Computed values

| compound | symmetry | case | method | remark | result | experiment |
|---|---|---|---|---|---|---|
| Ge2O | P-3m1 | - | HSE06 | - | volume 14 Å³/atom | - |
| MgZr₂Au₃ | #123 | - | r2SCAN | - | volume 19 Å³/atom | - |
| Zr4NiGe | I422 | - | vdW-DF3-opt2 | - | density of states within about 0.2 eV of the Fermi level 1.143 states/eV per atom | - |
| CuO | #131 | -1.6% axial strain in the [100] direction | HSE06 | without LO-TO splitting | top optical phonon 520 cm-1 | unstrained CuO (monoclinic tenorite, C2/c): highest zone-centre phonon 633.5 cm⁻¹ (powder, in situ Raman) |
| La₂Ge₂Se | #166 | - | HSE06 | - | lowest optical phonon at the zone centre (negative if imaginary) 88.07 cm⁻¹ | - |
| ZrW2SSe5 | Cm | - | optB88-vdW | doubtful | density of states within about 0.2 eV of the Fermi level 0.277 states/eV per atom | - |
| Be₂Hg₂STe₃ | #25 | ε_biax = -3% in the (001) plane | PBEsol | - | energy relative to the unstrained cell 10.43 meV/atom; mean in-plane stress, positive in tension -2.263 GPa | - |
| MgPb₂S₂Se | #139 | at p = 2 GPa | LDA | - | volume 23 Å³/atom | - |
| Nb₃Co₂Ga₃ | #189 | - | LDA | - | net moment 0.0 μB/atom | - |
| Hg₄SSeTe₂ | #160 | with the lattice vectors of Cd₄SSeTe₂ | MACE-MPA-0 (machine-learned potential) | without LO-TO splitting | top optical phonon 221 cm-1 | - |
| KSi | #156 | - | r2SCAN+D3(BJ) | - | density 1.672 g/cm³; mean distance to the nearest neighbour 2.848 Å; lattice constant a 3.951 Å; lattice constant c 9.871 Å; mean distance from the K site to its first shell of neighbours 3.372 Å | - |
| BaHfP₂ | #166 | - | PBEsol | - | density of states within about 0.2 eV of the Fermi level 0.191 states/eV per atom; mean Fermi velocity 5.615 10⁵ m/s | - |
| NaGaSTe | #164 | - | vdW-DF3-opt2 | - | density of states within about 0.2 eV of the Fermi level 0.719 states/eV per atom | - |
| AuAlS₂ | #13 | - | N12 | - | lowest optical phonon at the zone centre (negative if imaginary) 36.23 cm⁻¹ | - |
| wurtzite ZnO | - | -1% axial strain in the [112̄0] direction | HSE06 | - | volume 12 Å³/atom | unstrained ZnO (P63mc): volume 11.90 Å³/atom (293 K, diffraction) |
| CaBiAsO₆ | #149 | - | r2SCAN | - | lowest optical phonon at the zone centre (negative if imaginary) 106.5 cm⁻¹; mean electronic relative permittivity 3.954; long-wavelength refractive index (mean over directions) 1.988; birefringence (extraordinary less ordinary index) -0.320 | - |
| InGeCrF6 | P3 | +1.5% uniaxial strain along [11-20] | rVV10 | - | net moment 0.3 μB/atom | - |
| BaSrHf2O6 | R3 | at 5 GPa | optB88-vdW | - | volume 15 Å³/atom | - |
| Sr₂Ag₂AsPO₈ | #38 | - | HSE06 | - | calculated band gap 3.4 eV | - |
| Ca₄N₂HCl | #166 | - | r2SCAN | - | static permittivity 14 | - |
| NbV₃Ni₂ | #42 | - | PBEsol | without LO-TO splitting | top optical phonon 388 cm-1 | - |
| hexagonal close-packed Zr | - | - | PBEsol | - | density of states within about 0.4 eV of the Fermi level 1.188 states/eV per atom; Drude plasma energy (mean over directions) 4.143 eV; Drude plasma energy (in the basal plane) 3.957 eV; Drude plasma energy (along c) 4.491 eV; resistivity times mean free path, ρλ (mean over directions) 12.53 10⁻¹⁶ Ω m²; resistivity times mean free path, ρλ (in the basal plane) 15.05 10⁻¹⁶ Ω m² | - |
| NbNi₂Zn₃ | #123 | - | HSE12s | - | calculated band gap 0.0 eV | - |
| Mn₃HgSe₂Te₂ | #156 | - | r2SCAN | not the ground state | energy of formation -0.6 eV/atom | - |
| VRuGa | I4mm | - | MACE-MPA-0 (machine-learned potential) | - | lowest optical phonon at the zone centre (negative if imaginary) 158.1 cm⁻¹ | - |
| LaMn2Ge2N | Cmmm | +2% biaxial strain in the (001) plane, other dimensions held | HSE06 | - | net moment 0.0 μB/atom | - |
| CuRuCo₄Ni₄ | #10 | - | optB88-vdW | - | net moment 0.9 μB/atom | - |
| Sr₂GeSe₃ | #164 | - | r2SCAN | - | volume 28 Å³/atom | - |
| Sn4SSe2Te | P2/m | - | r2SCAN | - | lowest optical phonon at the zone centre (negative if imaginary) -90.60 cm⁻¹ | - |
| Pd₆In₃HfGa₂ | #65 | - | r2SCAN | - | density of states within about 0.4 eV of the Fermi level 0.315 states/eV per atom; highest zone-centre vibration of the computed cell 191.0 cm⁻¹; energy of mixing from Pd2InHf and Pd2InGa in the P4/mmm structure -21.52 meV/atom | - |
| MgZn2STeSe | C2 | - | r2SCAN | - | mean electronic relative permittivity 5.821; long-wavelength refractive index (mean over directions) 2.413 | - |
| La₃YS₆ | #156 | ε_biax = -1.5% in the (112̄0) plane | PBEsol | - | volume 24 Å³/atom | - |